First-principles data

Task: estimate the optB88-vdW result for CaIrO3 in R-3, no. 148.
Answer: N(E) within ~0.2 eV of E_F 0.672 states/eV per atom, spin polarization P close to the Fermi level -20.30 % and maximum local spin moment 0.427 μ_B

Task: estimate the r2SCAN meta-GGA result for TaV5N10 in Cm, no. 8.
Answer: average volume per atom 11.0 Å³ per atom

When HfS0.5Se1.5 (alloy, P-3m1) is measured, the band gap is 1.35 eV (300 K, optical absorption edge).
Task: estimate the HISS result for ordered HfS0.5Se1.5 in Pmn21, no. 31.
Answer: calculated bandgap energy 1.60 eV

Q: What does HSE06 hybrid DFT give for a neutral P interstitial in Al5P4Sb in I-4 (40-atom cell)?
A: The calculated widest DOS gap near the Fermi level E_F is 0.829 eV, the calculated energy of the lowest unoccupied state relative to the highest occupied state is 0.829 eV, the total magnetization of the cell is 1 μ_B and the maximum local spin moment is 0.288 μ_B.

Task: estimate the BEEF-vdW result for a Mn substitutional on Co in ε-Co3N (1 in 18).
Answer: N(E) within ~0.4 eV of E_F 1.199 states/eV per atom, spin polarization P close to the Fermi level -45.03 %, total magnetization of the cell 17.39 μ_B and maximum local spin moment 2.435 μ_B

Task: estimate the DD-r2SCANH result for Br substituting for O in AgNCO in P21/m (1 in 8).
Answer: calculated widest DOS gap near the Fermi level E_F 2.686 eV, calculated energy of the lowest unoccupied state relative to the highest occupied state 1.277 eV, total magnetization of the cell 0.998 μ_B and maximum local spin moment 0.272 μ_B

Q: What does OFR2 give for Y3MoC3 in Cmcm, no. 63?
A: The N(E) within ~0.4 eV of E_F is 0.424 states/eV per atom.

Q: What does r2SCAN meta-GGA give for a P substitutional on Te (next to 4 Cd) in Cd3HgSeTe3 in P3m1, no. 156 (1 in 12)?
A: The substitution energy E_sub is 1.58 eV.